Calculated properties

Calculations on hexagonal Ta-Ni compound TaNi3 (space group P6_3/mmc, #194) with HSE06 yield a density of states within about 0.2 eV of the Fermi energy of 0.354 states/eV per atom. With HSE06, we obtain for Ag2GeS3 (space group Cmc21) (-3.6% uniaxial strain along [010], other dimensions held) a calculated minimum direct energy gap of 1.935 eV, a strain energy per atom of 7.910 meV/atom and a longitudinal stress in uniaxial tension (+) or compression (−) of -3.069 GPa. Measurements on unstrained Ag2GeS3 (Cmc21) find a smallest direct gap of 2.13 eV (powder, UV-vis diffuse reflectance). With PBEsol+DMFT, we obtain for orthorhombic Fe-Pt-Mn compound Fe4Pt3Mn (space group Pmmm, #47) a calculated bandgap energy of 0.0 eV. With HSE06, we obtain for monoclinic Mn-Au-Cu compound MnAu8Cu2 (space group C2/m, #12) (+1.5% biaxial strain in the (100) plane) a net magnetization of 0.4 μB per atom.